Crystal & Symmetry & Case & Method & Volume [Å³ per atom] & measured \\
\hline
Al3GaP4 & Cm & +3.6% uniaxial strain along [010] & GFN1-xTB (tight binding) & 22.1 & - \\
O3 Sc2 & P6/mmm & - & LAK & 15.2 & O3 Sc2 (Ia-3): volume = 11.92 Å³/atom (diffraction) \\
TaMoS4 & P-6m2 & at 6 GPa & PBE+D3(BJ) & 16.6 & - \\
Li1 Na1 O6 V2 & C2/c & +1% (001) biaxial strain & PET-OMat-S (machine-learned potential) & 14.6 & unstrained Li1 Na1 O6 V2 (C2/c): volume = 13.27 Å³/atom (diffraction) \\
Cd1 Hg1 S1 Se1 & R3m & P = 2 GPa & PBE & 27.6 & - \\
Al1 In1 Sb2 & Pmn2$_1$ & +1.5% (100) biaxial strain & PBEsol & 32.4 & - \\
HP3-SiS$_2$ & - & - & PBE+D3 & 22.1 & volume = 21.34 Å³/atom (diffraction) \\
Bi2 Mg1 O6 Ti1 & R3 & - & LDA & 12.0 & - \\
Ta2AlGe & Immm & - & PBE & 16.9 & - \\
As1 Nb1 P1 Ta1 & Imm2 & P = 7.5 GPa & PBEsol & 15.7 & - \\
wurtzite BeTe & - & +1.5% uniaxial strain parallel to [11$\bar{2}$0] & GFN1-xTB (tight binding) & 21.6 & - \\
CuPt-ordered GaAlAs$_2$ & - & -4.5% uniaxial strain parallel to [0001] & PBE & 23.0 & - \\